{"compound": "monoclinic Ti₂TaNbN₄", "space_group": "P2/m", "system": "at 8 GPa", "method": "PET-OMAD-S (machine-learned potential)", "volume [Å³ per atom]": 9.6}
{"compound": "NaHSO4", "space_group": "P21/c", "method": "DFT (r2SCAN)", "a [angstrom]": 5.084, "cell parameter along the b axis [angstrom]": 7.506, "lattice constant c [angstrom]": 9.210, "D_calc [g/cm3]": 2.459, "mean NN distance [angstrom]": 1.449, "lattice angle β of the conventional cell [°]": 112.7, "expt.": "a = 5.147 Å (diffraction, on the paper's own axes); NaHSO4 (P-1): density 2435 kg/m³ (286 K)"}